{"compound": "Fe2BP3O12", "space_group": "P63/m", "measured": "volume = 11.49 Å³/atom (293 K, diffraction)", "method": "B3LYP", "cell volume per atom [A^3/atom]": 12}
{"compound": "LiBa4Ga5Se12", "space_group": "P-421c", "measured": "a = 13.591, c = 6.515 Å (93 K, diffraction)", "method": "DFT-PBEsol", "length of lattice vector a [Å]": 13.570, "c [Å]": 6.473}
{"compound": "ZrSiO₄", "space_group": "I4₁/amd, #141", "measured": "volume = 10.88 Å³/atom (diffraction)", "method": "HSE06+D3", "cell volume per atom [A^3/atom]": 11}
{"compound": "half-Heusler TiPtSn", "space_group": "F-43m", "method": "BLYP", "calculated direct band gap [eV]": 1.33}
{"compound": "gamma-CuI", "space_group": "F4̄3m, #216", "measured": "a = 6.043 Å (sphalerite, 298 K)", "method": "BLYP", "length of lattice vector a [Å]": 6.251}
{"compound": "Cr₃Ir", "space_group": "Pm3̄n, #223", "measured": "volume = 12.85 Å³/atom (diffraction)", "method": "optB86b-vdW", "cell volume per atom [A^3/atom]": 12}
{"compound": "Pb₄V₂O₄(Se₂O₅)(SeO₃)₄", "space_group": "Fdd2, #43", "method": "r2SCAN+rVV10", "cohesive energy [eV/atom]": 4.38}
{"compound": "inverse spinel NiFe₂O₄", "space_group": "Imma, #74", "system": "structure optimized with r2SCAN+U", "method": "G0W0@r2SCAN+U", "calculated direct band gap [eV]": 2.86}
{"compound": "Os₂Si₃", "space_group": "Pbcn, #60", "measured": "formation enthalpy = -49.5 kcal/mol, or -0.429 eV/atom (298 K)", "method": "rVV10", "formation enthalpy [eV/atom]": -0.3}
{"compound": "NaGe₃P₃", "space_group": "Pmc2₁, #26", "system": "r2SCAN-optimized structure", "measured": "optical gap = 2.06 eV (at an unstated temperature, by diffuse reflectance)", "method": "DD-r2SCANH with spin-orbit coupling", "calculated band gap Eg [eV]": 1.9}
{"compound": "KAsSe₂", "space_group": "Cc, #9", "method": "DFT-HSE06", "calculated direct band gap [eV]": 2.48}
{"compound": "B1 MnO", "measured": "formation enthalpy = -385.2 kJ/mol, or -1.996 eV/atom (powder, tabulated thermochemical value)", "method": "BEEF-vdW", "formation enthalpy [eV/atom]": -1.5}